Computed values

wurtzite gallium monoarsenide
functional: hybrid DFT (HSE06)
calculated band gap: 1.35 eV
lab value: GaAs (zincblende, F-43m): band gap = 1.4 eV

Li<sub>7</sub>Fe<sub>2</sub>O<sub>2</sub>Cl<sub>9</sub> [Immm]
functional: r2SCAN+U+rVV10
density: 2.58 g/cm³
energy above competing phases: 20 meV/atom

Ba3P14 [P-3m1]
functional: hybrid DFT (HSE06)
calculated band gap: 1.73 eV

BF3 [P41212]
functional: r2SCAN+D4
energy above competing phases: -552 meV/atom

TlOF (thallium(III) oxide fluoride) [Pnma]
functional: DFT (r2SCAN)
density: 9.86 g/cm³
cohesive energy: 3.33 eV/atom
lab value: TlOF (cubic, I213): density = 9.9 g/cm³

LiRhIrGa<sub>4</sub> [P4/mmm]
functional: DFT (r2SCAN)
density: 9.17 g/cm³
energy above competing phases: 37 meV/atom
cohesive energy: 4.16 eV/atom
states at Fermi level: 0.37 per eV per atom

Os<sub>6</sub>GaB<sub>3</sub> [P-6m2]
functional: DFT (r2SCAN)
bulk modulus: 342 GPa

Li<sub>2</sub>GaBO<sub>4</sub> [Pmn2<sub>1</sub>]
functional: DFT (r2SCAN)
density: 3.75 g/cm³
cohesive energy: 5.30 eV/atom

Ni<sub>2</sub>HfS<sub>4</sub> [C2/m]
functional: r2SCAN+rVV10
density: 5.82 g/cm³
cohesive energy: 5.11 eV/atom

CuPt-ordered Ga<sub>2</sub>AsP, gap: HSE06, wavelength: 589, thickness: 500
functional: an independent-particle absorption spectrum (r2SCAN+rVV10, shifted to HSE06's gap)
calculated height of the onset of absorption above the band gap: 0.25 eV
refractive index at 589 nm: 3.52
birefringence at 589 nm: 0.011

LuTaO<sub>4</sub> (lutetium orthotantalate) [P2<sub>1</sub>]
functional: DFT (r2SCAN)
formation energy: -3.46 eV/atom

perovskite zinc metagermanate [Pnma]
functional: hybrid DFT (HSE06)
calculated least direct gap: 3.97 eV

SrCaMg2Si2 [P4mm]
functional: hybrid DFT (HSE06)
calculated least direct gap: 0.32 eV

NaBa<sub>2</sub>NpO<sub>6</sub> [Fm-3m]
functional: DFT (r2SCAN)
density: 6.69 g/cm³
energy above competing phases: -20 meV/atom
cohesive energy: 5.55 eV/atom

La<sub>2</sub>Ti<sub>4</sub>O<sub>11</sub> [Cmmm]
functional: r2SCAN+U
magnetic moment: 0.00 μB/atom

Cs<sub>3</sub>SeS<sub>2</sub> [P-62m]
functional: hybrid DFT (HSE06)
calculated least direct gap: 2.27 eV

FeWO<sub>4</sub>Cl [P4/nmm]
functional: r2SCAN+U+rVV10
largest atomic moment: 3.94 μB
magnetisation: 0.00 T
lead of parallel spins over the best other order: -32 meV per magnetic atom

Mg<sub>6</sub>SiSb<sub>2</sub>Te [P1]
functional: DFT (PBE)
volume: 28.4 Å³/atom

ZrNiGa [P-62m]
functional: DFT (r2SCAN)
density: 7.82 g/cm³
cohesive energy: 5.09 eV/atom
states at Fermi level: 0.29 per eV per atom

DyAgSb<sub>2</sub> [P4/nmm]
functional: DFT (r2SCAN)
volume: 24.5 Å³/atom
lab value: volume = 23.78 Å³/atom (diffraction)

PdICl [P2<sub>1</sub>/c]
functional: r2SCAN+rVV10
formation energy: -0.45 eV/atom

Ba<sub>4</sub>Au<sub>3</sub>Tl [Im-3m]
functional: DFT (PBE)
volume: 34.2 Å³/atom

PbPo [Fm-3m]
functional: r2SCAN+rVV10
formation energy: -0.33 eV/atom

NaLaS2 [P63mc]
functional: DD-r2SCANH with spin-orbit coupling
calculated band gap: 4.17 eV

CeBa2F8 [I4/mmm]
functional: hybrid DFT (HSE06)
calculated band gap: 4.81 eV

Na<sub>2</sub>Pb<sub>2</sub>S<sub>3</sub> [R-3m]
functional: r2SCAN+rVV10
remark: the magnetic order is undecided
largest atomic moment: 0.32 μB
magnetisation: 0.03 T
size of the spin polarisation at Fermi level: 31 %
lead of parallel spins over the best other order: 0.1 meV per magnetic atom

K2LiYBi2 [Pmc21]
functional: r2SCAN+rVV10
density: 4.83 g/cm³
energy above competing phases: 45 meV/atom
cohesive energy: 2.87 eV/atom

LaGdMgHfO6 [P21]
functional: DFT (r2SCAN)
magnetic moment: 0.00 μB/atom

BaSrEr2Se3S2 [Cmc21]
functional: DFT (PBE)
remark: 4f levels left out
calculated least direct gap: 1.76 eV

MgInGaTe4 [R3m]
functional: r2SCAN+rVV10
density: 5.30 g/cm³
cohesive energy: 3.07 eV/atom

Li<sub>2</sub>V(PO<sub>4</sub>)F<sub>2</sub> [P1], element: Li
functional: r2SCAN+U
energy above rivals once emptied of Li: 86 meV per atom

GdPtAu [Pnma]
functional: DFT (r2SCAN)
formation energy: -1.00 eV/atom